DD-r²SCANH run on Lu2SiO5 [P21/c], Li substituting for Si, 1 in 4 (remark: doubtful) finished: theoretical maximum bandgap in the neighbourhood of the Fermi energy = 4.123 eV; vs observed: undoped Lu2SiO5 (C2/c): optical gap = 6.6 eV (8 K)
HISS+SOC run on Hg₃Zn₃S₄Se₂ [Cm, No. 8], neutral native Zn interstitial, 36-atom supercell (remark: doubtful: a label or description may not fit the structure that was computed) finished: theoretical maximum bandgap in the neighbourhood of the Fermi energy = 0.966 eV, theoretical energy gap between occupied and unoccupied states = 0.966 eV
GGA-PBEsol run on Nb₂Si₂₅C₂₇ [Imm2, No. 44], closely spaced impurity pair finished: theoretical maximum bandgap in the neighbourhood of the Fermi energy = 1.195 eV, theoretical energy gap between occupied and unoccupied states = 0.000 eV
HSE run on ReGaSi [P4/nmm, No. 129], Al on the Ga site, 1 of 16 replaced finished: theoretical maximum bandgap in the neighbourhood of the Fermi energy = 0.723 eV, theoretical energy gap between occupied and unoccupied states = 0.723 eV
DD-RSH-CAM run on HfTiSnS6 [P3m1], neutral S vacancy (site 1 of 6), 36-atom cell finished: theoretical maximum bandgap in the neighbourhood of the Fermi energy = 0.290 eV, theoretical energy gap between occupied and unoccupied states = 0.290 eV
r²SCAN run on ordered inverse spinel zinc orthotitanate, Te on the Zn site (6-fold site), 1 of 8 replaced finished: theoretical maximum bandgap in the neighbourhood of the Fermi energy = 1.347 eV, theoretical energy gap between occupied and unoccupied states = 0.027 eV; vs observed: undoped Zn2TiO4 (cubic inverse spinel, Fd-3m): optical gap = 3.56 eV (direct Tauc plot, phase assigned within multiphase powder, diffuse reflectance Tauc plot)
DD-PBE0 run on gahnite (zinc aluminate), Ir on the Zn site, 1 of 8 replaced finished: theoretical maximum bandgap in the neighbourhood of the Fermi energy = 4.995 eV, theoretical energy gap between occupied and unoccupied states = 4.995 eV, net magnetic moment of the simulation cell (spin only) = 3 μB, maximum site-projected spin moment = 2.287 μB
PBE0 run on copper(I) tetracyanoborate [P4̄3m, No. 215], Hf on the Cu site, 1 of 4 replaced finished: theoretical maximum bandgap in the neighbourhood of the Fermi energy = 2.708 eV, theoretical energy gap between occupied and unoccupied states = 0.000 eV, net magnetic moment of the simulation cell (spin only) = 1 μB, maximum site-projected spin moment = 0.263 μB